| Compound | Space group | System | Method | Remark | Result | experiment |
|---|---|---|---|---|---|---|
| S₂Se₂SnTi | C2/m, #12 | - | DFT-LDA | - | V/N 21.4 Å3/atom | - |
| FeSi-type cobalt monosilicide | - | In replacing Si, 1 of 16 replaced | PET-OMat-S (machine-learned potential) | - | substitution energy 2.49 eV | - |
| ordered Ga₀.₂₅Al₀.₇₅N | P3m1, #156 | - | HSE06 hybrid DFT | - | calculated widest DOS gap near the Fermi level EF 4.972 eV; calculated HOMO-LUMO gap 4.972 eV | Ga0.25Al0.75N (alloy, P63mc): band gap 5.2 eV (film, doped, 295 K, photoluminescence) |
| Al2PSb | R3m | (11-20) surface, 6.2 Å film | DFT (PBE) | - | electron affinity (EA) 5.01 eV | - |
| HfS₈TaZr₂ | P3m1, #156 | - | r2SCAN meta-GGA | - | electronic density of states near the Fermi level (within about 0.4 eV) 0.204 states/eV per atom | - |
| SnGeSe4 | P2/m | sheet, 1 layer | r²SCAN+rVV10 | - | ionization potential 6.09 eV | - |
| AlPZr₂ | Pmn2₁, #31 | - | DFT (PBEsol) | - | density ρ 5.691 g/cm^3; average nearest-neighbor distance ⟨dNN⟩ 2.580 Å; lattice parameter a 3.738 Å; cell parameter along the b axis 7.053 Å; cell length c 5.321 Å; average distance from P to its 9 nearest neighbors 2.709 Å | - |
| BaO₆PbSnTi | Imm2, #44 | - | revTPSS | doubtful: it includes the strain energy of another functional's geometry | heat of formation -2.25 eV atom⁻¹ | - |
| AlBiLaO₆Sc | R3, #146 | Sn replacing Al, 1 of 4 replaced | DFT-LDA | - | lattice parameter a 5.550 Å; cell length c 13.48 Å; average distance from the dopant site to its 6 nearest neighbors 2.045 Å; relative change in volume per atom 2.174 % | - |
| LuNi₂Sb₂Sc | R3m, #160 | - | SevenNet-l3i5+D3(BJ) (machine-learned potential) | without LO-TO splitting | ω_max(Γ) 231 1/cm | - |
| AlB₃P₄ | P4̄3m, #215 | - | SevenNet-l3i5 (machine-learned potential) | - | V/N 12.9 Å3/atom | - |
| rutile germanium dioxide | - | neutral vacant O site, cell size N_atoms = 48 | DFT (PBEsol) | - | average outward breathing displacement of the defect's nearest neighbours -0.009 Å; largest atomic shift in the host crystal 0.164 Å | - |
| ordered Hf₀.₅Ti₀.₅Se₂ | C2/m, #12 | - | r²SCAN+D3(BJ) | - | mean layer spacing 6.122 Å | - |
| ferroelectric orthorhombic hafnium oxide | - | (100) surface, 10.4 Å thick layer | HSEsol | doubtful: the cells may differ in a second way, such as a distortion that only some of them made, so their differences needn't come from the stated change | calculated band gap Eg 5.63 eV | HfO2 (phase not stated): band gap 5.6 eV (approximate, gate dielectric) |
| Al₄Ti | C2/m, #12 | (110) surface, 9.0 Å thick layer | DFT (PBEsol) | - | workfunction 4.21 eV | - |
| NiPdSi₂ | Pmn2₁, #31 | (100) surface, 6.8 Å thick layer | DFT (PBE) | - | electronic density of states near the Fermi level (within about 0.2 eV) 0.384 states/eV per atom | - |